| compound | symmetry | case | method | remark | result | expt. |
|---|---|---|---|---|---|---|
| InAl2Sc5N8 | No. 35 | - | B3LYP | - | theoretical energy gap 2.61 eV | - |
| hcp manganese | - | - | DFT (LDA) | - | cell volume per atom 10.1 Å3/atom | Mn (I-43m): volume 12.21 Å³/atom (298 K, diffraction) |
| HgCd2S2Te | No. 156 | - | DFT (r2SCAN) | - | formation energy -0.48 eV atom⁻¹ | - |
| NiO | Fm-3m | (110) surface, 7.2 Å film | optB86b-vdW | doubtful | electron work function 5.08 eV | NiO (NaCl type, Fm-3m): work function 5.55 eV |
| PdCo(11-20) | No. 166 | 8.0 Å slab | DFT (LDA) | - | density of states within about 0.2 eV of the Fermi energy 1.313 states/eV per atom; spin polarization around the Fermi energy -78.69 %; largest on-site spin moment 2.036 μ_B | - |
| LiZnPTeSe3 | P1 | - | PET-OMAD-S (machine-learned potential) | - | bulk modulus K 23 GPa | - |
| γ-indium monoselenide | - | - | HSE06@PBE | - | theoretical largest eigenvalue gap in the neighborhood of the Fermi level 0.779 eV; theoretical highest occupied to lowest unoccupied eigenvalue gap 0.779 eV | band gap 1.32 eV (rhombohedral, indirect) |
| Ga3AlIn2Sc4N10 | No. 8 | - | DFT (PBEsol) | - | orientationally averaged effective hole mass (harmonic average) 0.679 m_e; mixing enthalpy with respect to R-3m Sc2InAl2N5 and R-3m Sc2InGa2N5 2.096 meV atom⁻¹ | - |
| In2TeSe | No. 156 | free-standing 2D crystal, 1-layer | HSE06@PBE | doubtful | EA 4.23 eV | - |
| PbMgCSe(11-20) | No. 160 | 5.9 Å slab | vdW-DF-C09 | doubtful: the cells may differ in a second way, such as a distortion that only some of them made, so their differences needn't come from the stated change | ionisation energy 4.23 eV | - |
| Sn2CGe | No. 186 | - | PET-OMat-S (machine-learned potential) | - | formation energy 0.64 eV atom⁻¹ | - |
| AuCu2Sn3 | C2/m | (110) surface, 8.2 Å film | DFT (LDA) | - | density of states within about 0.2 eV of the Fermi energy 0.462 states/eV per atom | - |
| ZrHfN2 | No. 187 | neutral V_Hf center, 36-atom supercell at -1.2% equibiaxial strain parallel to (0001), pure elements as reservoirs | DFT (r2SCAN) | doubtful: it includes the strain energy of another functional's geometry | formation energy 3.73 eV | - |
| Cd2HgTe3 | I-4m2 | neutral Te vacancy (next to 2 Cd and 2 Hg), 30-atom cell | HSE06@PBE | - | theoretical largest eigenvalue gap in the neighborhood of the Fermi level 1.412 eV; theoretical highest occupied to lowest unoccupied eigenvalue gap 1.412 eV | - |
| vanadium nitride | No. 186 | - | DFT (PBEsol) | - | density of states within about 0.2 eV of the Fermi energy 0.459 states/eV per atom; mean Fermi velocity ⟨v_F⟩ 2.270 10⁵ m/s | - |
| γ-lithium boron nitride | - | Si_N center, sublattice concentration 1/8 | DFT (PBEsol) | doubtful | total spin moment m_s of the cell 0.500 μ_B; largest on-site spin moment 0.099 μ_B | - |